Simulation summary

With r2SCAN+D3(BJ), we obtain for Bi2Se (P-3m1, #164) (+0.75% shear strain between [11-20] and [1-100]) (remark: doubtful: the k-mesh, or the interpolation on it, may be too coarse) an average nearest-neighbour interatomic distance of 2.969 Å, a shortest Se–X distance (X in the first shell) of 2.895 Å and a longest Se–X distance (X = first-shell neighbor) of 3.092 Å.
Experiment gives CoFe2O4 (Fd-3m) at ambient pressure a saturation moment per atom of 0.543 μB. With DFT-PBEsol, we obtain for cubic spinel CoFe2O4 (at 1.5 GPa) (remark: doubtful: two programs disagree under PBEsol) a magnetic moment per atom of 0.7 μB per atom.
In the lab, CdSiP2 (I-42d) shows a formation enthalpy of -108.8 kJ/mol. With PET-MAD-S 1.6 (machine-learned potential), we obtain for chalcopyrite CdSiP2 a formation energy of -0.3 eV atom⁻¹.
With HSE06+D3(BJ), we obtain for C6H6INO (P21, #4) (remark: without LO-TO splitting) a top zone-centre optical mode of 3419 cm⁻¹.
With DFT-HSE06, we obtain for Cd2SnSe3S (Cm) (+3.6% uniaxial strain along [001], other dimensions held) a calculated minimum vertical band gap of 2.131 eV, a mh* (harmonic average over directions) of 0.751 m0, an energy relative to the unstrained structure of 4.962 meV atom⁻¹ and a σ_uniaxial (tensile > 0) of 1.734 GPa.
Calculations on Cu6SbSn (P-6m2, #187) with DFT-PBEsol yield an electronic density of states near the Fermi level (within about 0.2 eV) of 0.238 states/eV per atom.
With DFT-PBEsol, we obtain for Mg2PdAl (P4/mmm) (-1.2% uniaxial strain along [100]) an electronic density of states near the Fermi level (within about 0.2 eV) of 0.345 states/eV per atom, a mean Fermi velocity ⟨vF⟩ of 9.049 10⁵ m/s, an energy relative to the unstrained structure of 0.408 meV atom⁻¹ and a σ_uniaxial (tensile > 0) of -0.428 GPa.
With DFT-PBEsol, we obtain for ZnBi2 (P-3m1, #164) (+1.8% shear strain between [1-100] and [0001]) a mean Fermi velocity ⟨vF⟩ of 7.611 10⁵ m/s and a shear stress component of 0.322 GPa.
With vdW-DF2, we obtain for NbSn2PtTe8 (P2/m, #10) (remark: doubtful: it includes the strain energy of another functional's geometry) a formation energy of -0.1 eV atom⁻¹.
Calculations on TiCoNiZn (F-43m) with GAM yield a bulk modulus K of 145 GPa.
Calculations on ScPb2TaO6 (P21/c, #14) (at 6 GPa) with DFT-PBEsol yield a calculated minimum vertical band gap of 2.547 eV.
With DFT-HSE06, we obtain for Sr3AsClBr2 (P4/mmm, #123) (+0.5% biaxial strain in the (001) plane) a calculated minimum vertical band gap of 2.342 eV, a mh* (harmonic average over directions) of 0.411 m0, an energy relative to the unstrained structure of 0.342 meV atom⁻¹ and a ⟨σ∥⟩ (tension positive) of 0.415 GPa.
Calculations on thiourea (CH4N2S) (Pnma) with HSE06+D3 yield a me* of 1.34 m0.
Experimentally, PbAs2O6 (P-31m) at ambient pressure has a density of 6.42 g/cm³ (288 K, specific gravity 15/15 C, crystalline salt). Experimentally, PbAs2O6 (PbSb2O6 type, P-31m) at ambient pressure has a = 4.87, c = 5.49 Å. Calculations on PbAs2O6 (P-31m, #162) (at 7.5 GPa) with DFT-PBEsol yield a cell parameter a of 4.873 Å, a cell parameter along the c axis of 5.287 Å, a ρ of 6.919 g cm⁻³, an average nearest-neighbour interatomic distance of 1.910 Å and an average distance from the As site to its 6 nearest neighbors of 1.840 Å.
With DFT-r2SCAN, we obtain for Sc5Ge3 (P63/mcm, #193) (+0.8% uniaxial strain along [1-100]) a ⟨ε⊥⟩ of -0.158 %.
Calculations on NiCo6Ag (P4/mmm, #123) with DFT-PBEsol yield a Voigt–Reuss–Hill shear modulus of 97.35 GPa, a Hill-averaged Young's modulus of 253.6 GPa, an elastic stiffness c11 of 290.1 GPa, an elastic stiffness c12 of 181.6 GPa, an elastic stiffness c13 of 171.2 GPa and an elastic stiffness c33 of 296.3 GPa.
With PET-OMAD-S (machine-learned potential), we obtain for Ag2SiS2Se (Imm2, #44) a lowest zone-center optical phonon frequency (negative if imaginary) of 35.95 cm⁻¹.
Calculations on Ag2CdSiS2Se2 (C2) (-1.6% biaxial strain in the (001) plane) with PET-MAD-S 1.6 (machine-learned potential) yield a volume per atom of 24 Å^3/atom.
Experimentally, TaC (Fm-3m) has a volume of 11.04 Å³/atom (diffraction). With WC, we obtain for rock-salt TaC (Fm-3m) a volume per atom of 11 Å^3/atom.
Calculations on VPtSe2Te2 (P-3m1, #164) with PBEsol+SOC yield an electronic density of states near the Fermi level (within about 0.2 eV) of 0.546 states/eV per atom, a maximum local spin moment of 1.369 Bohr magnetons and a highest atom-resolved orbital moment mL in absolute value of 0.058 Bohr magnetons.
Calculations on C5H9F4Hg2NO2 (P1, #1) with HSE06+D3 yield a volume per atom of 11 Å^3/atom.
With PET-OMat-S (machine-learned potential), we obtain for Ba2SrCu3As3 (R32) (R32 order with 58% unlike pairs) a volume per atom of 25 Å^3/atom.
Calculations on HfZrNi2Au2Al2 (P3m1) with DFT-r2SCAN yield a cell parameter a of 4.246 Å, a cell parameter along the c axis of 8.365 Å, a ρ of 10.61 g cm⁻³ and an average nearest-neighbour interatomic distance of 2.550 Å.
Calculations on ZrNb3CrN5 (Imm2, #44) with DFT-HSE06 yield a maximum local spin moment of 2.788 Bohr magnetons.